Computed values

Bi<sub>2</sub>O<sub>2</sub>Se in #139 by GGA-PBEsol -> average volume per atom 18 Å3/atom; vs experimental value: volume = 18.49 Å³/atom (diffraction)
Pb<sub>2</sub>SnS<sub>2</sub>Se in #139 by PET-MAD-S 1.6 (machine-learned potential) -> average volume per atom 27 Å3/atom
1T-PtSe<sub>2</sub> in #164, +1% uniaxial strain parallel to [11-20] by vdW-DF2 (remark: without LO-TO splitting) -> highest phonon wavenumber at q = 0 (without LO–TO splitting) 197 cm^-1
ordered Cd<sub>0.75</sub>Zn<sub>0.25</sub>Se<sub>0.5</sub>Te<sub>0.5</sub> in #160 by r²SCAN -> electron effective mass m* 0.09 m0
NaBr<sub>3</sub> in #2 by optB86b-vdW (remark: doubtful: it includes the strain energy of another functional's geometry) -> formation energy -1.1 eV per atom
CoPtSe<sub>4</sub> in #10, +1.5% uniaxial strain parallel to [010] by rVV10 -> lowest q = 0 optical phonon frequency ν<sub>opt</sub> (minus sign if imaginary) 105.2 cm^-1
monoclinic Cu2SiS3 in Cc, +3% biaxial strain in the (001) plane by CHGNet 0.3.0 (machine-learned potential) -> energy relative to the unstrained structure 7.072 meV per atom, average in-plane stress (tensile positive) 2.196 GPa
Mo<sub>2</sub>VN<sub>3</sub> in #38 by WC (remark: doubtful: it includes the strain energy of another functional's geometry) -> formation energy -1.0 eV per atom
Fr<sub>2</sub>CuAgS<sub>3</sub>O in #8 by HSE -> highest Γ-point phonon frequency of the simulation cell 543.0 cm^-1
GdPd2In in Fm-3m, -1% biaxial strain in the (001) plane by PET-OMat-S (machine-learned potential) -> lowest q = 0 optical phonon frequency ν<sub>opt</sub> (minus sign if imaginary) 54.02 cm^-1
Mg2SeTe in R-3m by GGA-PBEsol -> directional harmonic mean hole mass ⟨1/m<sub>h</sub>*⟩⁻¹ 0.295 m0, Hill shear modulus 37.49 GPa, VRH Young's modulus 92.09 GPa, relative energy E<sub>rel</sub> (reference: R3m structure) -19.39 meV per atom, ν<sub>H</sub> 0.228
Ge<sub>2</sub>SnTe<sub>2</sub>S<sub>2</sub> in #8 by r²SCAN -> computed electronic band gap 0.0 eV
Ga<sub>4</sub>SiO<sub>8</sub> in #12 by r²SCAN -> unit-cell parameter a 12.29 Å, unit cell dimension b 2.942 Å, unit-cell parameter c 9.311 Å, density ρ 5.316 g/cm^3, mean nearest-neighbour (NN) spacing 1.819 Å, lattice angle β of the conventional cell 126.2 degrees
MgZnS2 in P3m1, +2.4% biaxial strain in the (0001) plane, other dimensions held by r²SCAN -> mean nearest-neighbour (NN) spacing 2.396 Å, d<sub>min</sub>(Zn–first shell) 2.358 Å, distance from zinc to the furthest atom in its first coordination sphere 2.421 Å
Na<sub>4</sub>BrF<sub>3</sub> in #221 by MS2 (remark: doubtful: it includes the strain energy of another functional's geometry) -> formation energy -2.2 eV per atom
HgSe in Pmmn by HSE -> computed direct band gap 0.377 eV; vs experimental value: HgSe (F-43m): band gap = 0.0 eV (zero-gap material)